Computed values

At the rev-vdW-DF2 level, Ga7AlTe3Se5 (P3m1) (-1.5% biaxial strain in the (0001) plane) shows a volume of 26.5 Å³ per atom. At the PET-OMat-S (machine-learned potential) level, Fe2PtPd (Pmmm, orthorhombic) shows a volume of 13.1 Å³ per atom. At the PBE0 level, ordered In0.75Al0.25Sb0.25P0.5As0.25 (Ima2, orthorhombic) shows a computed smallest direct gap of 1.402 eV. According to rVV10, C10H16O5 (P1, triclinic) has a volume of 8.1 Å³ per atom. In experiments on it, the volume is 8.60 Å³/atom (200 K, diffraction). At the MACE-MPA-0 (machine-learned potential) level, MgCoPI (Pmm2) (remark: without LO-TO splitting) shows a highest zone-center phonon of 321 cm⁻¹. According to DFT (PBEsol), Cu3Co4Ag (Cm) has a computed band gap of 0.00 eV. According to MACE-MPA-0 (machine-learned potential), NaZrPO5 (C2/c, monoclinic) ((001) plane strained biaxially by +3.6%) has a volume of 14.0 Å³ per atom. At the r2SCAN meta-GGA level, CaTiIrAl (P4/nmm) (remark: doubtful) shows a density of states within about 0.4 eV of the Fermi level of 0.343 states/eV per atom. At the PET-OMat-S+D3(BJ) (machine-learned potential) level, CaMnF6 (P312) shows a shear modulus (Hill average) of 20.88 GPa, a Young's modulus (Hill average) of 54.10 GPa, an energy relative to the R-3 structure of 6.82 meV/atom, a Poisson's ratio (Hill average) of 0.296, a longitudinal speed of sound in a polycrystal of 4.809 km/s and a transverse speed of sound in a polycrystal of 2.590 km/s. According to LDA+SOC, ScFeBC (P4/nmm, tetragonal) has a density of states within about 0.2 eV of the Fermi level of 0.447 states/eV per atom, a largest spin moment on one atom of 1.602 μB and a largest orbital moment on one atom, in size of 0.046 μB. According to EAM (force field), Ni7Pd2 (P-31m, trigonal) has a volume of 11.9 Å³ per atom. At the PET-MAD-S 1.6 (machine-learned potential) level, Sn5ZnSe3Te3 (P3m1) shows a lowest optical phonon at the zone centre (negative if imaginary) of 20.07 cm⁻¹. According to HSE06+D3, CO2-III (P = 2 GPa) has a longest distance from O to its first shell of neighbours of 1.161 Å. At the DFT (PBEsol) level, MgMn3SSe3 (P3m1) (remark: without LO-TO splitting) shows a highest zone-center phonon of 302 cm⁻¹. According to DFT-LDA, Bi3S4 (R-3m, rhombohedral) has a volume of 24.7 Å³ per atom. According to r2SCAN meta-GGA, AuTl (Pnma, orthorhombic) has a volume of 24.0 Å³ per atom. At the rev-vdW-DF2 level, V2Pt3S6Se4 (P3m1, trigonal) shows a density of states within about 0.4 eV of the Fermi level of 0.430 states/eV per atom, a spin polarisation near the Fermi level of 58.64 % and a largest spin moment on one atom of 1.284 μB. At the PET-MAD-S 1.6 (machine-learned potential) level, Pd7Ge2Si2 (P3m1, trigonal) shows a volume of 15.9 Å³ per atom. At the DFT (PBEsol) level, NaGaTe2 (I4/mcm, tetragonal) shows a bulk modulus of 26 GPa. At the r2SCAN meta-GGA level, La3Au2Ga2 (C2/m, monoclinic) shows a density of states within about 0.2 eV of the Fermi level of 0.698 states/eV per atom. According to WC, NbAu2 (Fd-3m, cubic) has a computed band gap of 0.00 eV. According to DFT-LDA, ordered In0.25Ga0.125Al0.625N (Cm, monoclinic) has a volume of 11.5 Å³ per atom. At the mBEEF level, VPt2SSe5 (P3m1) shows a density of states within about 0.2 eV of the Fermi level of 0.402 states/eV per atom, a spin polarisation near the Fermi level of 61.93 % and a largest spin moment on one atom of 1.853 μB. At the DFT (PBEsol) level, TiSi4C5 (R3m, rhombohedral) (+1% uniaxial deformation along [1-100]) shows a hole mass (harmonic mean over directions) of 0.884 m_e, an energy relative to the unstrained cell of 1.274 meV/atom and a uniaxial stress, positive in tension of 3.820 GPa. At the HSE06 hybrid DFT level, CaSnS2 (Fd-3m, cubic) (remark: doubtful: it includes the strain energy of another functional's geometry) shows an energy relative to the P4/mmm order of 42.70 meV/atom. At the r2SCAN+D3(BJ) level, C5FeO5 (C2/c, monoclinic) (P = 6 GPa) shows a lattice constant a of 10.72 Å, a lattice constant b of 6.169 Å, a lattice constant c of 8.400 Å, a density of 2.484 g/cm³, a mean distance to the nearest neighbour of 1.196 Å and a longest distance from O to its first shell of neighbours of 1.143 Å. Experiment gives C5FeO5 (C2/c) a = 11.71, b = 6.8, c = 9.28 Å (X-ray diffraction, on the paper's own axes). At the PET-OMat-S (machine-learned potential) level, MnAu9Cu2 (P4/mmm, tetragonal) (P = 5 GPa) shows a volume of 16.2 Å³ per atom. According to SOGGA11, TiSOCl6 (P-1, triclinic) ((001) plane strained biaxially by -2%) (remark: doubtful) has an electron effective mass of 3.34 electron masses. At the r2SCAN0 level, SnSi4Ge5 (Imm2) (+6.75% shear strain between [100] and [001]) (remark: doubtful) shows a computed smallest direct gap of 1.339 eV. According to r2SCAN meta-GGA, ZrFeCo4 (F-43m) has a magnetic moment of 1.45 μB per atom. According to DFT (PBEsol), FeCoB2 (P1) has a magnetic moment of 0.18 μB per atom. At the DFT (PBEsol) level, InAl2Sb3 (Imm2, orthorhombic) shows a computed smallest direct gap of 0.793 eV.